Crystal  Space group  System  Functional  Result  measured
Ga3YN4  Pmm2, no. 25  same cell size and shape as InGa3N4  hybrid DFT (HSE06)  computed minimum direct band gap 3.152 eV  -
Rb4I3BrF4  Amm2  +1% uniaxial strain along [001]  CAM-B3LYP  computed minimum direct band gap 5.747 eV  -
Mg3CaSe4  Cm, no. 8  -  evGW0@PBEsol  computed minimum direct band gap 4.080 eV  -
ScAlO3  R-3c  -  hybrid DFT (HSE06)  computed minimum direct band gap 5.782 eV  -
stannite SnZnAg2S4  -  +0.5% (110) biaxial strain  RS-DDH  computed minimum direct band gap 1.424 eV  -
SnSc2CaO6  R3, no. 146  -  DD-r2SCANH  computed minimum direct band gap 6.557 eV  -
Li4HCl2Br  P2/m  -  vdW-DF3-opt2  computed minimum direct band gap 4.046 eV  -
Ca3SrS4  P4/mmm, no. 123  uniaxially strained by +0.75% along [110]  r2SCAN+D3(BJ)  computed minimum direct band gap 2.794 eV  -
Al2In4P3As3  P3m1, no. 156  P = 4 GPa  DFT-PBEsol  computed minimum direct band gap 0.811 eV  -
Au2RbCs3AsP  Pm, no. 6  same cell size and shape as Cs3KAu2AsP  hybrid DFT (HSE06)  computed minimum direct band gap 1.474 eV  -
β-Si3N4  -  +1.12% shear, axes [0001] and [1-100]  hybrid DFT (HSE06)  computed minimum direct band gap 6.023 eV  unstrained Si3N4 (cubic spinel, Fd-3m): band gap 4.8 eV (powder, soft X-ray absorption and emission spectroscopy)
RhYTe  F-43m, no. 216  same cell size and shape as ScRhTe  B3LYP  computed minimum direct band gap 1.958 eV  -
PtK2Se2  Immm, no. 71  same cell size and shape as K2PtS2  CAM-B3LYP  computed minimum direct band gap 5.724 eV  -
villiaumite (NaF)  -  -  rev-vdW-DF2  computed minimum direct band gap 6.199 eV  band gap 11.5 eV
AlSiP  P3m1, no. 156  -3% (0001) biaxial strain  QSGW  computed minimum direct band gap 3.028 eV  -
Zn4MgSe2Te3  I-4m2, no. 119  uniaxially strained by +2.4% along [001]  hybrid DFT (HSE06)  computed minimum direct band gap 2.004 eV; strain energy per atom 1.985 meV per atom; axial stress under uniaxial loading (tensile positive) 1.000 GPa  -
InAl4As4Sb  I-4m2  -  HISS  computed minimum direct band gap 1.978 eV  -
AuCs5I4  I4/mmm, no. 139  -  HISS  computed minimum direct band gap 3.405 eV  -
KCl2F  P4/mmm, no. 123  same cell size and shape as RbCl2F  hybrid DFT (HSE06)  computed minimum direct band gap 3.959 eV  -
LiH2N  P-42_1m, no. 113  -  HSEsol  computed minimum direct band gap 5.083 eV  -
CdCu2SiS4  Pc, no. 7  -  HSE12s  computed minimum direct band gap 2.827 eV; hole eff. mass (directional harmonic avg.) 0.722 mₑ  CdCu2SiS4 (orthorhombic, Pmn21): band gap 2.45 eV
PbMg2S3  P-3m1, no. 164  -1% (0001) biaxial strain  M05  computed minimum direct band gap 3.516 eV  -
Cd3S2Se  Immm, no. 71  P = 1.5 GPa  hybrid DFT (HSE06)  computed minimum direct band gap 0.706 eV  -
Hf3N4  C2/m, no. 12  -  HSEsol  computed minimum direct band gap 1.862 eV  Hf3N4 (I-43d): band gap 2.05 eV (soft X-ray absorption and emission spectroscopy)